Calculations on a Ta atom occupying a Ti lattice site in titanium arsenide (space group P6₃/mmc, hexagonal) (substitution level 1/16) with GGA-PBE yield a lattice constant a of 3.658 Å, a lattice constant c of 12.07 Å, a mean distance from the doped site to its 6 nearest neighbours of 2.625 Å and a change in volume per atom of 0.225 %.
Calculations on ilmenite lithium niobate(0001) (4.7 Å slab) with GGA-PBE yield an ionization potential of 6.79 eV.
With HSE, we obtain for the (001) surface plane of naquite (iron monosilicide) (8.8 Å slab) (remark: doubtful) a work function of 4.19 eV.
Calculations on ScInAl₂O₆ (space group Cm, monoclinic) with GGA-PBEsol yield a mean electron effective mass of 0.38 electron masses.
Calculations on Cl substituting for S in HfSTe (space group P3m1) (1 in 9) with PET-OMAD-S (machine-learned potential) (remark: doubtful: it includes the strain energy of another functional's geometry) yield a substitution energy of 0.11 eV.
With RPBE, we obtain for CoNiSi₂(010) (space group Pmn2₁, orthorhombic) (10.3 Å slab) a work function of 4.66 eV.
Calculations on FeCoNi (space group Imm2, orthorhombic) with PET-OMat-S (machine-learned potential) (remark: without LO-TO splitting) yield a highest zone-center phonon frequency of 279 cm⁻¹.
With PBE+D3(BJ), we obtain for Bi3SbO4Br4 (space group I4mm) a formation energy of -1.29 eV per atom.
With HSE, we obtain for Cs₂TiPCl (space group P-6m2, hexagonal) a largest spin moment on one atom of 1.304 μB.
With DFT-LDA, we obtain for HfCoGa(10-10) (space group P-62m, hexagonal) (11.9 Å slab) a density of states within about 0.2 eV of the Fermi level of 0.725 states/eV per atom.
Calculations on neutral W on the Hf site in HfWO₄ (space group P4/mmm, tetragonal) (pure-element reservoirs, 24-atom supercell) with GGA-PBE (remark: doubtful: it includes the strain energy of another functional's geometry) yield a formation energy of 6.31 eV.
With HSEsol, we obtain for aluminum monoxycarbide(11-20) (space group P-6m2, hexagonal) (6.9 Å slab) a calculated band gap of 3.27 eV.
Calculations on TaPO₅ (space group P4/nmm, tetragonal) with GGA-PBEsol yield a lattice constant a of 6.490 Å, a lattice constant c of 3.977 Å, a density of 5.787 g/cm³, a mean distance to the nearest neighbour of 1.626 Å and a shortest distance between two atoms of 1.543 Å.
With PET-OMat-S (machine-learned potential), we obtain for a neutral missing As atom in molybdenum diarsenide (space group I4/mmm, tetragonal) (supercell of 27 atoms, under arsenic-rich conditions) (remark: doubtful: it includes the strain energy of another functional's geometry) a formation energy of -1.98 eV.
With r²SCAN, we obtain for ordered AlSb₀.₅P₀.₅ (space group Cm, monoclinic) a volume of 24.6 Å³ per atom.
With MACE-MPA-0+D3(BJ) (machine-learned potential), we obtain for Sn₃ZnO₄ (space group I4mm, tetragonal) a formation energy of -1.39 eV per atom.
Calculations on TiMoSi₂(010) (space group P2₁/m, monoclinic) (4.0 Å slab) with GGA-PBE yield a density of states within about 0.2 eV of the Fermi level of 0.724 states/eV per atom.
With PBE0@PBE, we obtain for tetragonal thallium monoselenide(101) (8.1 Å slab) a calculated band gap of 2.26 eV. Experimentally, bulk TlSe (I4/mcm) has a band gap of 0.74 eV.
With rev-vdW-DF2, we obtain for a 2D sheet of boron nitride (space group P-6m2, hexagonal) (4-layer slab) (remark: doubtful) an electron affinity of 1.74 eV. Experiment gives BN (cubic, F-43m) an electron affinity of -0.3 eV.
With GGA-PBEsol, we obtain for Ni substituting for In in ZnInAlO4 (space group Imma) (1 in 4) (remark: doubtful: the cell isn't fully relaxed) a calculated widest gap near the Fermi level of 0.797 eV and a calculated gap between filled and empty levels of 0.000 eV.
With MACE-MPA-0 (machine-learned potential), we obtain for AlBSbAs (space group Pm, monoclinic) a longitudinal speed of sound in a polycrystal of 4.930 km/s, a transverse speed of sound in a polycrystal of 2.482 km/s and an elastic Debye temperature of 300.7 K.
Calculations on Pd₃PtGe₂Si₂ (space group Pm, monoclinic) with GGA-PBEsol yield a density of 9.725 g/cm³, a mean distance to the nearest neighbour of 2.453 Å, a lattice constant a of 5.632 Å, a lattice constant b of 3.554 Å, a lattice constant c of 6.106 Å and a β of the conventional cell of 90.21 °.
Calculations on Mg₂CdSnZn₄O₈ (space group P1, triclinic) with HSE06@PBE yield a calculated band gap of 1.66 eV.
Calculations on the (11-20) surface of InAlN2 (space group P3m1) (5.0 Å film) with GGA-PBEsol yield an ionization potential of 5.22 eV.